We ran BLYP+D3(BJ) on a (100)-oriented GaAl2P3 surface (#44) (film thickness 7.7 Å) and found that its electron affinity (EA) is 3.80 eV.
We ran HSE06@PBE on the (11-20) surface of KTlBr2 (P-3m1) (9.0 Å film) and found that its electron affinity (EA) is 2.09 eV.
When a neutral vacancy on the Si sublattice (site 2 of 4) in ordered Sn0.2Si0.8C (#160) (30 atoms per supercell, pure elements as reference) is calculated with SevenNet-l3i5 (machine-learned potential), the defect formation enthalpy ΔHf is 6.48 eV.
When EuCuAs (P63/mmc) is measured, the ordered moment is 6.95 μB (hexagonal BeZrSi-type, for Eu, 1.5 K, powder neutron diffraction). We ran r²SCAN on EuCuAs (#194) and found that its largest local magnetic moment (spin contribution) is 6.492 μ_B.
When undoped BN (hexagonal, P63/mmc) is measured, the band gap is 5.95 eV (single crystal, direct). We ran HSE06 on a neutral vacancy on the N sublattice in w-BN (#186) (36 atoms per supercell) and found that its calculated maximum bandgap in the neighbourhood of the Fermi energy is 3.586 eV, its calculated ε(lowest unoccupied) − ε(highest occupied) is 0.706 eV, its total spin magnetic moment of the cell is 1 μ_B and its largest local magnetic moment (spin contribution) is 0.201 μ_B.
When a (010)-oriented ordered Ba3Si0.5Ge0.5I2 surface (#43) (film thickness 3.6 Å) is calculated with SevenNet-0 (machine-learned potential), the surface formation energy is 0.21 J/m2.
We ran PBE on the (110) surface of IrPtCoAl3 (P4mm) (4.1 Å film) (remark: doubtful: it includes the strain energy of another functional's geometry) and found that its surface formation energy is 1.99 J/m2.
When a sheet of Sb4Se5S is calculated with PBE, the mixing energy relative to isostructural Sb2S3 and Sb2Se3 sheets is -1.692 meV atom⁻¹.